DFT results

* KFeF3 (I4/mcm), neutral O interstitial, 30-atom cell: r2SCAN near-Fermi-level density of states (DOS, window half-width ≈ 0.4 eV) 0.227 states/eV per atom, electron spin polarization in an energy window around E_F -100 %, total spin moment m_s of the cell 26 μB, maximum site-projected spin moment 3.623 μB
* CsPbBr2Cl (P4/mmm, no. 123): PBE (remark: doubtful: the cell and its end members may not have kept one structure) energy relative to the composition-weighted average of CsPbBr3 and CsPbCl3 in their Pm-3m forms 1.196 meV per atom
* In3GaAs2Sb2 (Pm, no. 6), substitutional tellurium impurity at the arsenic site (5-fold site), 1/8 substitution: PBEsol near-Fermi-level density of states (DOS, window half-width ≈ 0.4 eV) 0.391 states/eV per atom
* TlGaSeTe (Fmmm, no. 69): rSCAN calculated band gap 0.60 eV
* HfZrO4 (P21/m), neutral O vacancy (site 2 of 4), 24-atom cell: LDA calculated width of the largest electronic gap close to E_F 2.562 eV, calculated occupied-unoccupied gap 1.018 eV
* Fe2CoPd (P4/mmm, no. 123), (110) face, 5.8 Å slab: LDA work function Φ 4.84 eV
* MgZnGe2O6 (R3, no. 146), substitutional antimony impurity at the germanium site (site 2 of 2), 1/8 substitution: LDA calculated width of the largest electronic gap close to E_F 2.436 eV, calculated occupied-unoccupied gap 0.000 eV
* SnO2 (P42/nmc): r2SCAN (remark: doubtful: it includes the strain energy of another functional's geometry) ΔE_f -1.68 eV atom⁻¹; vs lab value: SnO2 (rutile, P42/mnm): formation enthalpy -138.8 kcal/mol
* Li2GaAlO4 (C2/m, no. 12): PBE Voigt–Reuss–Hill shear modulus 83.31 GPa, polycrystalline Young's modulus (Hill) 206.6 GPa
* Sn5C4Ge (R3m, no. 160), (11-20) face, 7.5 Å slab: BLYP CBM depth below vacuum 3.91 eV
* alpha-MoB2 (P6/mmm, no. 191), (11-20) face, 13.6 Å slab: LDA (remark: doubtful: it includes the strain energy of another functional's geometry) E_surf 2.82 J/m2
* fully lithiated graphite (LiC6), (10-10) face, 7.5 Å slab: rSCAN (remark: doubtful: it includes the strain energy of another functional's geometry) E_surf 3.88 J/m2
* Sb4S3SeTe2, substitutional tin impurity at the antimony site (site 3 of 4) in a sheet, 1/16 substitution: PBE (remark: doubtful) ionization potential (IP) 4.95 eV
* BaCr2As2 (I4/mmm, no. 139): PBEsol (remark: not the ground state) unit-cell parameter a 4.005 Å, c lattice constant 12.89 Å, theoretical density 6.285 g/cm3, average nearest-neighbor distance 2.609 Å, minimum interatomic distance 2.412 Å; vs lab value: a = 3.963, c = 13.6 Å (tetragonal ThCr2Si2 type, literature experimental lattice parameter)
* In2Ga3As5 (Cm, no. 8), substitutional lead impurity at the indium site (site 1 of 2), 1/6 substitution: PET-MAD-S 1.6 (machine-learned potential) ΔE_sub 1.24 eV
* LiAg2 (P-3m1, no. 164): PBE Debye temperature (elastic) 218.2 K